First-principles data

crystal, symmetry, case, lab value, functional, remark, result
Al3In3P2Sb4, P3m1, "nitrogen atom occupying a phosphorus lattice site (next to 4 In), substitution level 1/6", -, PBE, -, a-axis lattice constant 4.337 Å; unit-cell parameter c 21.45 Å; average of the 4 shortest interatomic distances from the doping site 2.298 Å; change in cell volume per atom -2.489 %
Mg4S2SeTe, P3m1, "neutral fluorine interstitial defect, 32-atom cell, chemical potentials of the pure elements", -, SevenNet-l3i5 (machine-learned potential), -, formation enthalpy -3.79 eV
PtIrSi2(010), P2_1/m, thickness t = 7.1 Å, -, PBE, -, work function φ 4.84 eV
GaAlSe2, -, atomically thin sheet, -, PBE, doubtful, ionization potential 5.78 eV
monoclinic NiNaO2, -, -, volume 9.98 Å³/atom (diffraction), PBEsol, -, volume per atom 9.8 A^3/atom
Cu, -, "neutral copper self-interstitial, 27-atom cell, chemical potentials of the pure elements", -, PBEsol, doubtful, formation enthalpy 4.89 eV
CoHf, -, "film, in (110) orientation,, thickness ≈ 9 Å", -, PBEsol, -, a-axis lattice constant 3.112 Å; cell length b 4.401 Å
VRb4S4, P-43m, -, -, PBE, -, largest on-site spin moment 0.957 μ_B
Hf6Co3NiSi6, Cm, -, -, r2SCAN, -, formation enthalpy -0.84 eV/atom
PbMg(100), Pmma, thickness t = 8.0 Å, -, PBE+D3(BJ), -, work function φ 3.79 eV
Sn2CuAu(11-20), P-6m2, thickness t = 4.3 Å, -, MACE-MPA-0 (machine-learned potential), -, surface energy 0.57 J m⁻²
LuH2, -, "(111) film, about 14 Å thick, with N for the outermost H", -, r2SCAN+D3(BJ), -, density of states N(E) averaged over approximately EF ± 0.2 eV 0.584 states/eV per atom
ReMoO6, P4mm, "Nb substituting for Mo, 1 in 4", -, PBEsol, -, a-axis lattice constant 5.332 Å; unit-cell parameter c 3.854 Å; average of the 6 shortest interatomic distances from the doping site 1.964 Å; change in cell volume per atom 1.384 %
Al3Cu, Pm-3m, -, -, PBEsol, -, polycrystalline shear wave velocity 3.124 km s⁻¹; elastic-constant Debye temperature TD 424.9 K
CuFe(110), P4/mmm, thickness t = 8.7 Å, -, MACE-MPA-0 (machine-learned potential), -, surface energy 1.73 J m⁻²
GaAlCO, Pm, -, -, PBE+D3(BJ), -, volume per atom 12.0 A^3/atom
AgW3(010), Cmmm, thickness t = 8.8 Å, -, PBEsol, -, average nearest-neighbor distance 2.645 Å; extent of the slab's atomic coordinates along the surface normal 6.863 Å; minimum atomic pair distance r_min 2.564 Å
Zn2CdTe3, P3m1, "copper atom occupying a zinc lattice site (site 1 of 2), substitution level 1/8", -, PBEsol+D3, doubtful: it includes the strain energy of another functional's geometry, energy of substitution 1.12 eV
MoW(010), Cmmm, thickness t = 9.0 Å, -, PBE, -, surface energy 3.05 J m⁻²
Al3CuNi2(010), Cmmm, thickness t = 12.3 Å, -, PBE, -, work function φ 4.49 eV
Zn2SrAsSb(11-20), P3m1, thickness t = 8.7 Å, -, PBEsol, -, computed direct band gap 0.715 eV
BiSb5S4Te5, P1, "neutral Sb vacancy (site 4 of 5), 30-atom cell, from the pure elements", -, optB88-vdW, doubtful: it includes the strain energy of another functional's geometry, formation enthalpy 1.95 eV
ZnGeN2, R3m, "(11-20) surface, 8.1 Å film", -, SevenNet-l3i5+D3(BJ) (machine-learned potential), -, surface energy 1.54 J m⁻²
Cd4Se3S, P-43m, -, -, PBE, -, volume per atom 29.0 A^3/atom
In2SeS, -, "antimony atom occupying a selenium lattice site in a sheet, substitution level 1/8", -, optB86b-vdW, -, net spin magnetization integrated over the cell 1 μ_B; largest on-site spin moment 0.173 μ_B
Zn2SeTe, P3m1, "neutral selenium self-interstitial, +3% biaxial strain in the (0001) plane, 36-atom supercell", "undoped ZnSe0.5Te0.5 (alloy, F-43m): band gap 2.3 eV", WC, -, computed width of the largest electronic gap close to EF 0.662 eV; computed E_LUMO − E_HOMO 0.662 eV
H-LaBO3, P21/m, "(010) surface, 7.7 Å film", -, PBE, -, CBM depth below vacuum 2.52 eV
MoW7, P-4m2, "zirconium atom occupying a tungsten lattice site (site 2 of 3), Zr doping level: 14.3%", -, PBE, -, density of states N(E) averaged over approximately EF ± 0.4 eV 0.617 states/eV per atom
NaK4Cl5(11-20), R-3m, thickness t = 4.4 Å, -, WC, -, ionization potential 5.80 eV
kalsilite (AlKSiO4), P6_3, "neutral aluminum self-interstitial, 42-atom cell, chemical potentials of the pure elements", -, PBEsol, -, formation enthalpy 3.28 eV
Ag3Cu3AlSn, Pm, "neutral Al vacancy, 32-atom cell, from the pure elements", -, PET-MAD-S 1.6 (machine-learned potential), -, formation enthalpy 1.61 eV
PdNi2, Immm, "(100) surface, 5.3 Å film", -, BLYP, -, work function φ 3.98 eV